First-principles data

Compound & Symmetry & System & experimental value & Method & Volume [Å³ per atom] \\
\hline
α-AlF3 & R-3c & - & volume = 10.92 Å³/atom (diffraction) & GGA-PBEsol & 11.0 \\
beta-Si₃N₄ & - & - & volume = 10.39 Å³/atom (200 K, diffraction) & LDA & 10.2 \\
beta-Zn₂V₂O₇ & - & -1.2% [100] uniaxial strain & unstrained Zn2V2O7 (C2/m): volume = 12.71 Å³/atom (diffraction) & GGA-PBEsol & 12.0 \\
rock-salt ScP & - & - & volume = 18.74 Å³/atom (diffraction) & PET-OMat-S (machine-learned potential) & 18.8 \\
AgInCuSn & No. 6 & (001) in-plane biaxial strain of +2.4% & - & PET-MAD-S 1.6 (machine-learned potential) & 20.3 \\
AuIn & P4/mmm & - & - & GGA-PBE & 21.5 \\
PtCuAl₄ & No. 65 & - & - & GGA-PBEsol & 16.7 \\
TiSn₂S₃Se₃ & No. 156 & - & - & rev-vdW-DF2 & 23.2 \\